We ran PBEsol on HfTiIr₂Si₄ in Pm (+1% biaxial strain in the (001) plane) and found that its electronic density of states near the Fermi level (within about 0.2 eV) is 0.551 states/eV per atom, its strain energy is 2.260 meV atom⁻¹ and its mean in-plane stress σ∥ (positive = tensile) is 2.495 GPa.
We ran PET-MAD-S 1.6+D3(BJ) (machine-learned potential) on ZrSnS3Se in P3m1 (+1.5% biaxial strain in the (0001) plane) and found that its strain energy is 4.842 meV atom⁻¹ and its mean in-plane stress σ∥ (positive = tensile) is 2.136 GPa.
We ran PET-MAD-S 1.6 (machine-learned potential) on zinc blende CdTe in F-43m (-3% uniaxial strain along [111]) and found that its lowest Γ-point phonon frequency excluding acoustic modes (imaginary reported as negative) is 137.0 1/cm.
We ran GW (G0W0 from PBE) on zinc blende AlP in F-43m (-0.5% biaxial strain in the (110) plane) and found that its computed VBM–CBM gap is 2.28 eV. Experimentally, unstrained AlP (F-43m) has a band gap of 2.45 eV (300 K, indirect absorption edge).
When CdS in P63/mmc is calculated with HSE06@PBE, the computed Eg (direct) is 1.409 eV. Experimentally, CdS (P63mc) has a band gap of 2.4 eV (295 K).
When Ga₆SbAs₅ in P3m1 is calculated with GFN1-xTB (tight binding), the lowest Γ-point phonon frequency excluding acoustic modes (imaginary reported as negative) is 24.70 1/cm.
We ran B3LYP on LuScSi₂O₇ in C2 and found that its computed VBM–CBM gap is 7.00 eV.
When ordered Ge₁.₅Si₁.₅N₄ in P-6 (+1.6% biaxial strain in the (11-20) plane) is calculated with PBE+D3, the computed VBM–CBM gap is 2.74 eV.
We ran PBEsol on Mn3PtN in R-3m and found that its V/N is 11.0 Å^3/atom. Experiment gives Mn3PtN (Pm-3m) a volume of 12.53 Å³/atom (diffraction).
When ε-LiV₂O₅ is calculated with LDA (remark: doubtful: it includes the strain energy of another functional's geometry), the formation energy per atom is -2.77 eV atom⁻¹.
When MnB₂ in P6/mmm (-0.8% biaxial strain in the (0001) plane) is calculated with PET-OMat-S (machine-learned potential), the V/N is 7.5 Å^3/atom. As measured, unstrained MnB2 (P6/mmm) has a volume of 7.93 Å³/atom (diffraction).
We ran PBEsol on IrNi₅Cu₂Al₈ in Cmmm (-1% biaxial strain in the (001) plane) and found that its computed VBM–CBM gap is 0.00 eV.